tetragonal SrMg9Au2 (I41/amd, no. 141) / r2SCAN / volume 22.7 Å3/atom
Ti4GeC2Bi (P-6m2) / r2SCAN / volume 14.6 Å3/atom
monoclinic SrTe2 (C2/c, no. 15) / r²SCAN+rVV10 / volume 36.1 Å3/atom
monoclinic UMoO5 (C2/c, no. 15) / r²SCAN+U / volume 13.7 Å3/atom [experimental value: UMoO5 (Pcca): volume 13.80 Å³/atom (293 K, diffraction)]
SrPr2Se4 (I-42d) / r²SCAN+rVV10 / volume 26.5 Å3/atom
tetragonal La3Y4Ag (P4/mmm, no. 123) / r2SCAN / volume 32.6 Å3/atom
monoclinic La8CoRh2Ir (P2/m, no. 10) / r2SCAN / volume 32.6 Å3/atom
orthorhombic Ti6VRh5 (Cmmm, no. 65) / r2SCAN / volume 14.6 Å3/atom
Rb2Pb2Si2O7 (P-3m1) / r2SCAN / volume 17.2 Å3/atom
orthorhombic ZrTa3B4 (Pmm2, no. 25) / r2SCAN / volume 11.8 Å3/atom
orthorhombic Ti2VGa (Ama2, no. 40) / r2SCAN / volume 15.5 Å3/atom
CrMn5Co6 (Immm) / r2SCAN / volume 11.8 Å3/atom
Ba5LaS6 (C2/m) / r²SCAN+rVV10 / volume 31.0 Å3/atom
rhombohedral Zr2Mn3Ir (R-3m, no. 166) / r2SCAN / volume 16.3 Å3/atom
RbAgPu2Te4 (Cmcm) / r²SCAN+rVV10 / volume 34.2 Å3/atom
CaCr2As2 (I4/mmm) / r2SCAN / volume 19.4 Å3/atom